Calculations on a neutral vacant Te site (next to 1 Bi and 2 Sc) in a sheet of BiScSeTe2 (20-atom simulation cell) with DFT-PBE (remark: doubtful) yield a valence band maximum below the vacuum level of 4.82 eV.
With DFT (LDA), we obtain for the (11-20) surface of MnFe3 in P-6m2 (6.1 Å film) (remark: doubtful) an average DOS within approximately ±0.2 eV of the Fermi level of 2.021 states/eV per atom.
With DFT-PBE, we obtain for a neutral vacant O site (site 5 of 5) in Cd2SiMoO7 in Cm (33-atom supercell, referenced to the pure elements) (remark: doubtful: it includes the strain energy of another functional's geometry) a ΔEf of 3.86 eV.
Calculations on a neutral P vacancy in SrCuP in P63/mmc (24-atom cell) with DFT-PBEsol yield an average DOS within approximately ±0.4 eV of the Fermi level of 0.261 states/eV per atom.
With DFT-PBEsol, we obtain for the (11-20) face of ordered SnSe0.5Te0.5 in R-3m (6.5 Å thin film) a workfunction of 4.32 eV.
Calculations on As incorporated on the S sublattice in B1 BaS (1 in every 16 substituted) with DFT-PBE yield a highest spin moment of any atom of 0.815 μB.
With DFT-PBEsol, we obtain for the (110) face of B2 CoAl (10.1 Å thin film) a workfunction of 4.94 eV.
Calculations on GaAl2N3 in Cm with HSE06@PBE yield a computed largest spacing between adjacent energy levels near the Fermi level of 4.458 eV and a computed electronic gap between occupied and empty levels of 4.458 eV. Experimentally, GaAl2N3 (alloy, P63mc) has a band gap of 4.87 eV (film, optical transmittance and reflectance).
Calculations on MgZn3O4 in Amm2 with DFT-PBEsol yield a unit-cell parameter a of 3.236 Å, a b-axis length of 6.451 Å, a cell parameter along the c axis of 9.079 Å, a calculated density of 4.985 g cm⁻³, a mean nearest-neighbour (NN) spacing of 1.969 Å and a mean bond length at the Zn site for 4-fold coordination of 1.977 Å.
With rev-vdW-DF2, we obtain for ZrInC2 in P2/m an average DOS within approximately ±0.4 eV of the Fermi level of 0.463 states/eV per atom.
Calculations on As substituting for Ge (5-fold site) in LaIrGe3 in I4mm (1 in 15) with PET-OMAD-S (machine-learned potential) yield a substitutional energy of -0.19 eV.
With DFT-PBE, we obtain for Si2CGe in Cm (ε_biaxial = +2%, strain plane (10-10) in the ordered-cell basis) a unit-cell parameter a of 5.891 Å, a b-axis length of 3.535 Å and a cell parameter along the c axis of 6.099 Å.